Calculations on Sc2S2BrI [Pmm2] with HSE06+D3(BJ) yield a computed band gap Eg of 2.5 eV. Calculations on NbNi₂Si₂ [I4/mmm] with r2SCAN+SOC yield a computed band gap Eg of 0.0 eV. Calculations on TaW2B6 [R-3m] with mBEEF yield a computed band gap Eg of 0.0 eV. Calculations on MgZnY4Sc2N2 [I4/mmm] with HSE yield a computed band gap Eg of 0.0 eV. With GGA-PBEsol, we obtain for AcHgO₆I [P312] ((10-10) plane strained biaxially by +2%) a computed band gap Eg of 1.4 eV. Calculations on Y₃GeTe₂ [P-3m1] with HISS+SOC yield a computed band gap Eg of 0.0 eV. In experiments on LiZnAs (F-43m), the band gap is 1.51 eV. Calculations on half-Heusler LiZnAs [F-43m] with HSE yield a computed band gap Eg of 1.6 eV. With r²SCAN, we obtain for RbCuTe [P6₃/mmc] a computed band gap Eg of 0.9 eV. With DD-r2SCANH, we obtain for Cd₃ZnS₃Te [Pm] a computed band gap Eg of 2.2 eV. In the lab, YNbO4 (C2/c) shows a band gap of 4.1 eV (powder, absorption edge and luminescence excitation). With DD-PBE0, we obtain for YNbO₄ [C2/m] a computed band gap Eg of 5.6 eV. With r²SCAN, we obtain for Cs₂SrMnI₄Br₂ [I4/mmm] a computed band gap Eg of 3.1 eV. Experiment gives As2Se3 (phase not stated) an optical gap of 1.78 eV (single crystal, 298 K, photon energy where absorption coefficient is 100 cm-1). Calculations on As₂Se₃ [C2/m] with HSE06+D3(BJ) yield a computed band gap Eg of 1.1 eV. Calculations on SrCdO₂ [Pnma] with r2SCAN+D4 yield a computed band gap Eg of 1.2 eV. Calculations on CdSiBi₂ [I-42d] (-2% uniaxial deformation along [100]) with MS2 yield a computed band gap Eg of 0.0 eV. Calculations on MgAg₂SiS₄ [I-42m] with vdW-DF3-opt1 yield a computed band gap Eg of 1.4 eV. With HISS+SOC, we obtain for MgRh₂B₂ [I4/mmm] a computed band gap Eg of 0.0 eV. Calculations on BaCaCdSe3 [Cmcm] (on the lattice of BaCaCdS3) with HSE yield a computed band gap Eg of 2.7 eV. With r2SCAN0, we obtain for In₃Al₂P₃Sb₂ [R3m] a computed band gap Eg of 1.0 eV. Calculations on FeCuN [P4/nmm] (at 8 GPa) with GGA-PBEsol yield a computed band gap Eg of 0.0 eV. With mBEEF, we obtain for Ba₂CoAgC [P4/mmm] (at 1.5 GPa) a computed band gap Eg of 0.0 eV. Calculations on K2SnPbF6 [Pm] with HSE yield a computed band gap Eg of 4.5 eV. With DD-RSH-CAM, we obtain for orthorhombic BeSiN₂ a computed band gap Eg of 7.6 eV. Calculations on Mo2SSeTe2 [R3m] (+1.2% biaxial strain in the (0001) plane) with rVV10 yield a computed band gap Eg of 0.2 eV. Calculations on Hf₂ZrS₆ [Cm] (+1% uniaxial deformation along [100]) with r²SCAN yield a computed band gap Eg of 1.3 eV. With r2SCAN+D4, we obtain for CdAgCl3 [P-31m] a computed band gap Eg of 2.8 eV. With SG4, we obtain for MgCd₂HgTe₄ [P-42m] (at 2 GPa) a computed band gap Eg of 0.8 eV. With PBEsol+DMFT, we obtain for Na₂Rh [Fm-3m] (at 2 GPa) a computed band gap Eg of 0.0 eV. When BeS (F-43m) is measured, the band gap is 5.5 eV. Calculations on BeS [P-3m1] with DD-RSH-CAM yield a computed band gap Eg of 5.2 eV. With M08-HX, we obtain for Sc2S2Te [Immm] (+4.5% biaxial strain in the (100) plane, other dimensions held) a computed band gap Eg of 3.9 eV. Calculations on SrBaF₄ [R-3m] with GGA-PBEsol yield a computed band gap Eg of 6.7 eV. Calculations on CsLaO₂ [R3m] with HSE yield a computed band gap Eg of 4.4 eV. Calculations on Cd₄SbAs₃Br₄ [Cm] with MS1 yield a computed band gap Eg of 0.4 eV.